First-principles data

Formula	Space group	Theory	Remark	Calculated VBM–CBM gap [eV]	experiment
Ba2CuO2I	P21/m	HSE	-	3.9	-
calcium chromium hafnium oxide Ca2CrHfO6	P21/c	HSE	-	2.3	-
barium nickel cobalt fluoride BaNiCo2F8	P-1	HSE	-	4.8	-
Li4SeS	P4/mmm	r²SCAN	-	3.5	-
C13H14ClN5	P-1	HSE	-	3.3	-
orthorhombic GeS2	-	HSE	-	3.5	GeS2 (amorphous, glass): optical gap 3.2 eV (approximate)
rock-salt BaTe	Fm-3m	GW (G0W0 from r2SCAN)	-	3.0	-
cesium platinum antimonide Cs6PtSb2	R-3m	HSE	-	0.2	-
hafnium nickel sulfide Hf4Ni2S	C2/m	r²SCAN	-	0.0	-
magnesium gallium chromium nitride Mg2GaCrN4	Pmn21	HSE	-	1.9	-
RbGaVF6	P312	HSE	-	3.1	-
barium cobalt iridium phosphide BaCoIrP2	I-4m2	r²SCAN	-	0.0	-
PbMnPuO5	P-1	r2SCAN+U	-	0.7	-
Cs2(C6HO4Cl2)2(C6H2O4Cl2)·6H2O	P-1	HSE	-	2.0	-
scandium americium niobium oxide ScAm2NbO6	P21/c	r²SCAN	-	0.3	-
intermetallic SrAgAu	Pnma	r²SCAN	-	0.0	-
potassium mercury iodide KHgI	P4/nmm	r2SCAN+rVV10	-	1.0	-
NaPTeO5	P-1	HSE	-	5.1	band gap 3.83 eV (powder, 298 K, UV-vis-NIR diffuse reflectance)
Ga2Al2GeO8	C2/m	HSE	-	5.0	-
T′-La4Ni3O8	-	HSE	-	1.5	-
C10H10F6O	P-1	HSE	-	5.4	-
rubidium lithium cerium selenide RbLiCe2Se4	Cmcm	r2SCAN+rVV10	-	0.6	-
K3AgHf3S8	R-3m	HSE	-	1.0	-
lanthanum manganese indium selenide LaMnInSe3	P21/m	HSE	-	1.9	-
Rb2Sc2PaS6	C2/m	HSE	-	1.6	-
Cs5USe5	C2/m	HSE	-	1.8	-
calcium tin iodide Ca3SnI2	Immm	HSE	-	0.5	-
RhNb3Se6	P6322	HSE	-	0.0	-
CsLi2OsCl8	P-1	HSE	-	1.7	-
copper gallium sulfide CuGaS2	Pmn21	HSE	-	0.7	CuGaS2 (chalcopyrite, I-42d): band gap 2.4 eV
SmSbO4	P21/c	HSE	4f levels left out	4.2	-
BaFe(AsO4)2	C2	HSE	-	2.2	-